According to r2SCAN+D3(BJ)+SOC, Ti2GeSi3 [Pmm2] has a cell volume per atom of 14 Å3/atom.
At the vdW-DF2 level, Al₈RuFe₃Ti₄ [P4̄3m] shows a cell volume per atom of 14 Å3/atom.
At the PET-OMat-S (machine-learned potential) level, Cu6Ru6Nb3Ir [P3m1] shows a cell volume per atom of 14 Å3/atom.
According to SevenNet-0 (machine-learned potential), Cu₃NiTi₄ [Pmm2] has a cell volume per atom of 14 Å3/atom.
According to PET-OMAD-S (machine-learned potential), PbInLa₆Ge [P6̄] has a cell volume per atom of 31 Å3/atom.
According to MACE-MPA-0+D3(BJ) (machine-learned potential), SrAcO2I [I4mm] has a cell volume per atom of 25 Å3/atom.
At the r2SCAN level, 9R-BaGeO₃ shows a cell volume per atom of 13 Å3/atom.
According to SevenNet-0 (machine-learned potential), ScYCO [C2/m] has a cell volume per atom of 16 Å3/atom.
At the MACE-MPA-0 (machine-learned potential) level, HgZn2Te3 [Imm2] shows a cell volume per atom of 32 Å3/atom.
At the PET-OMAD-S (machine-learned potential) level, Ti2Sn [P63/mmc] shows a cell volume per atom of 18 Å3/atom. When it is measured, the volume is 17.81 Å³/atom (diffraction).
At the r2SCAN level, ZrY₂Mg₆ [P6/mmm] shows a cell volume per atom of 25 Å3/atom.
At the PET-OMat-S (machine-learned potential) level, IrNi4 [I4/m] shows a cell volume per atom of 12 Å3/atom.
According to r2SCAN, NiCu₂Co₂ [C2/m] has a cell volume per atom of 11 Å3/atom.
According to MACE-MPA-0 (machine-learned potential), CoNb [P2₁/m] has a cell volume per atom of 14 Å3/atom.
At the SevenNet-l3i5 (machine-learned potential) level, CsNaHgF6 [P312] shows a cell volume per atom of 22 Å3/atom.
At the r2SCAN+D3(BJ) level, Cd2HgTe3 [Cc] shows a cell volume per atom of 35 Å3/atom.
According to HSE06, RuNiLaBaO₆ [I4̄] has a cell volume per atom of 12 Å3/atom.
At the SOGGA11 level, BiMg₂PO₆ [Cmcm] shows a cell volume per atom of 14 Å3/atom. When BiMg2PO6 (Pnma) is measured, the volume is 12.25 Å³/atom (diffraction).
According to PET-OMAD-S (machine-learned potential), La₆SbBiAs₄ [C2] has a cell volume per atom of 31 Å3/atom.
According to r2SCAN, Hf3Zr3Al2C2 [Cm] has a cell volume per atom of 18 Å3/atom.
According to PBEsol, HfVSi [Fmmm] (remark: doubtful: it relaxed to a cell whose proportions differ from the given one's by over 8%) has a cell volume per atom of 16 Å3/atom.
According to vdW-DF2, IrRh2Pt12 [I4/m] has a cell volume per atom of 17 Å3/atom.
At the PET-OMat-S (machine-learned potential) level, SiGe [Pnnm] shows a cell volume per atom of 22 Å3/atom.
At the vdW-DF2 level, AuLaAsH [P3m1] shows a cell volume per atom of 21 Å3/atom.
According to PET-OMAD-S (machine-learned potential), Cu2STe [I-42d] has a cell volume per atom of 20 Å3/atom.
At the PBEsol level, Sn₄Pt₃IrMn₄ [P4̄3m] shows a cell volume per atom of 19 Å3/atom.
At the HSE06 level, GaB₄As₃PSb [P1] shows a cell volume per atom of 15 Å3/atom.
According to HSE06+D3, ZrHfS₄ [P2/m] has a cell volume per atom of 23 Å3/atom.
According to PET-OMat-S (machine-learned potential), CrSnAgSe₃ [Cmcm] has a cell volume per atom of 24 Å3/atom.
According to PBEsol, RhOsSr₂O₆ [R3̄] has a cell volume per atom of 12 Å3/atom.
According to HSE06, ZnSe [R3m] has a cell volume per atom of 23 Å3/atom. When ZnSe (F-43m) is measured, the volume is 22.76 Å³/atom (diffraction).
At the r2SCAN level, BaSrNiSbO6 [F-43m] shows a cell volume per atom of 12 Å3/atom.